Computed values

At the r2SCAN+U level, Cr2ThO4 (space group I41/a) shows a maximum local moment m_max of 2.92 Bohr magnetons, a μ_0M_s of 0.00 T and an energy change from FM to the most stable non-FM ordering of -218 meV per magnetic atom.

At the r2SCAN+U level, MoAsO4 (space group P2_1/c, monoclinic) shows a net magnetic moment μ of 0.00 μB/atom.

At the r2SCAN+rVV10 level, Mg2VSe4F (space group P2_1, monoclinic) shows a crystallographic density Dx of 4.32 g cm⁻³, an energy above the convex hull of competing phases of 82 meV per atom, a cohesive energy of 4.06 eV/atom and a total density of states (TDOS) at EF of 0.10 per eV per atom.

According to r2SCAN, MnCo2Ir (space group P4/nmm, tetragonal) has a maximum local moment m_max of 3.54 Bohr magnetons, a μ_0M_s of 1.40 T, a modulus of the electron spin polarization P(EF) of 29 % and an energy change from FM to the most stable non-FM ordering of -50 meV per magnetic atom.

According to r2SCAN, Ni2Pd3 (space group C2/m, monoclinic) has a formation energy per atom of 0.02 eV/atom.

At the r2SCAN level, SiBr (space group P-3m1) shows a volume per atom of 28.0 Å³/atom.

According to r2SCAN+rVV10, CrRuTe3 (space group P2/m, monoclinic) has a net magnetic moment μ of 0.60 μB/atom.

At the r2SCAN level, La21Mn8Sn7C12 (space group Fm-3m, cubic) shows a volume per atom of 24.0 Å³/atom. In the lab, it shows a volume of 24.45 Å³/atom (295 K, diffraction).

According to r2SCAN+rVV10, MgScVS4 (space group Cm, monoclinic) has a net magnetic moment μ of 0.29 μB/atom.

According to r2SCAN+rVV10, Mg3BiAs2P (space group P3m1) (no spin) has a crystallographic density Dx of 4.96 g cm⁻³, a cohesive energy of 3.07 eV/atom and a total density of states (TDOS) at EF of 0.08 per eV per atom.

According to r2SCAN, Co7Ni2Al (space group P4/mmm, tetragonal) has a computed band-gap energy of 0.00 eV.

At the r2SCAN level, Ni6Ga3SiAs2 (space group Pmn21) shows a formation energy per atom of -0.35 eV/atom.